First-principles data

* galena (PbS): DFT-PBEsol mean atomic volume 26 A^3/atom [experiment: volume 25.98 Å³/atom (200 K, diffraction)]
* indium gallium aluminum arsenide InGa$_2$AlAs$_4$ in P-4m2, #115, cadmium substitutional on indium (Cd$_\text{In}$), 1 in 4: DFT (LDA) (remark: doubtful) net spin magnetisation per cell 0.004 μ_B, maximum spin magnetic moment on a single atom 0.000 μ_B
* In$_3$Ga$_3$P$_3$Sb$_2$As in Cm, #8: DFT-PBEsol formation energy referenced to the P1 phases of InGaPAs and InGaPSb -6.526 meV per atom
* SnGe$_2$SSe$_2$ in P3m1, #156, phosphorus substitutional on sulfur (P$_\text{S}$), 1 in 4: DFT-PBEsol lattice parameter a 3.890 angstrom, lattice parameter c 10.13 angstrom, avg. dopant–NN distance (6 neighbors) 2.721 angstrom, ΔV$_{atom}$/V$_{atom}$ -1.471 %
* InTaS$_2$Se$_2$ (001) in P2$_1$/c, #14, 6.3 Å film: DFT-PBE E$_{vac}$ − E$_{CBM}$ 4.9 eV
* MoPt2-type VPt2 in Immm, (001) surface, 12.6 Å film: DFT-PBE vacuum work function 5.2 eV
* BiSb$_3$Se$_3$Te$_3$ in Cm, #8, nanosheet, 2 layers: r2SCAN+D3(BJ) E$_{vac}$ − E$_{CBM}$ 4.6 eV
* Ga$_4$Te$_2$SeS in Cm, #8: DFT (LDA) (remark: doubtful: it includes the strain energy of another functional's geometry) ΔH$_f$ -0.5 eV atom⁻¹
* niobium manganese germanide NbMnGe in P-62m, #189: DFT (LDA) lattice parameter a 6.379 angstrom, lattice parameter c 3.506 angstrom, ρ 8.890 g/cc, average nearest-neighbor distance ⟨d$_{NN}$⟩ 2.457 angstrom, shortest nearest-neighbor distance 2.347 angstrom [experiment: a = 6.54, c = 3.631 Å (hexagonal)]
* α-WB in I41/amd, (110) surface, 4.4 Å film: DFT-r2SCAN γ$_{surf}$ 2.5 J/m^2
* rock-salt YN: DFT-PBEsol (remark: doubtful: the gap is so narrow that the bands may be crossed or inverted) theoretical band-gap energy 0.1 eV [experiment: band gap 1.5 eV]
* gallium aluminum arsenide Ga$_2$Al$_3$As$_5$ in Cm, #8, (11-20)-oriented surface, 6.0 Å film: PET-OMat-S (machine-learned potential) γ$_{surf}$ 0.7 J/m^2